According to PBE, rhombohedral Ga3ScO6 [R3] (on the lattice of Ga3AlO6) has an incompressibility of 263 GPa.
At the r2SCAN level, cubic LaAlO3 [Pm-3m] shows an incompressibility of 212 GPa. Measurements on LaAlO3 (R-3c) find a bulk modulus of 190 GPa.
According to PET-MAD-S 1.6 (machine-learned potential), tetragonal BaCdBiF [P4/nmm] (remark: doubtful: the cell is unstable against strain in DFT) has an incompressibility of 36 GPa.
According to SevenNet-l3i5 (machine-learned potential), HfO2 [P42/nmc] has an incompressibility of 174 GPa. When HfO2 (PbCl2 type, Pnma) is measured, the bulk modulus is 340 GPa.
At the PET-OMAD-S (machine-learned potential) level, monoclinic RuPt2Te6 [C2/m] shows an incompressibility of 63 GPa.
At the PET-MAD-S 1.6+D3(BJ) (machine-learned potential) level, 2H-WSe2 shows an incompressibility of 41 GPa. In the lab, it shows a bulk modulus of 72 GPa.
According to LDA, SnSi3 [Cmcm] has an incompressibility of 80 GPa.
According to rigid-ion Morse (force field), rhombohedral MgTiO3 [R-3] (on the lattice of MgSiO3) has an incompressibility of 308 GPa. When MgTiO3 (R-3) is measured, the bulk modulus is 161 GPa (single crystal, high-pressure single-crystal X-ray diffraction).
At the rVV10 level, cubic Sb [Im-3m] shows an incompressibility of 54 GPa. Experimentally, Sb (trigonal, R-3m) has a bulk modulus of 40.4 GPa (single crystal, 295 K, Reuss value from single-crystal elastic constants).
At the PBEsol level, CdZnS2 [P-4m2] shows an incompressibility of 70 GPa.
According to MACE-MPA-0 (machine-learned potential), monoclinic ScAlNb2O8 [Cm] has an incompressibility of 151 GPa.
According to MACE-MPA-0 (machine-learned potential), TiSiC2 [P3m1] has an incompressibility of 162 GPa.
At the SevenNet-l3i5 (machine-learned potential) level, rhombohedral Mg3InAlO6 [R3m] shows an incompressibility of 132 GPa.
According to SevenNet-0 (machine-learned potential), tetragonal KInF4 [I4/mcm] (remark: doubtful) has an incompressibility of 71 GPa.
At the optB88-vdW level, hexagonal WMoTe4 [P-6m2] shows an incompressibility of 37 GPa.
According to PBEsol, cubic PbZrO3 [Pm-3m] (on the lattice of PbTiO3) has an incompressibility of 316 GPa. In the lab, unstrained PbZrO3 (orthorhombic (I), Pbam) shows a bulk modulus of 154 GPa (K0' fixed at 4, Birch-Murnaghan fit, X-ray diffraction).
According to PET-OMat-S (machine-learned potential), rocksalt ScAs [Fm-3m] has an incompressibility of 83 GPa.
At the PBEsol level, orthorhombic W3Re [Immm] shows an incompressibility of 350 GPa.
At the PBEsol level, TaAs [I41md] shows an incompressibility of 191 GPa.
According to AM05, wurtzite AlSb has an incompressibility of 53 GPa. Experimentally, AlSb (zincblende, F-43m) has a bulk modulus of 58 GPa.
At the PET-OMat-S (machine-learned potential) level, Fe2PdNiB2 [Cm] shows an incompressibility of 185 GPa.
According to PET-OMat-S+D3(BJ) (machine-learned potential), trigonal InGa3Se4 [P3m1] has an incompressibility of 31 GPa.
According to PET-OMAD-S+D3(BJ) (machine-learned potential), trigonal Sn3S2Se4 [P3m1] (remark: doubtful: it relaxed to a cell whose proportions differ from the given one's by over 8%) has an incompressibility of 43 GPa.
At the PBEsol level, hexagonal NaZn2 [P6/mmm] shows an incompressibility of 38 GPa.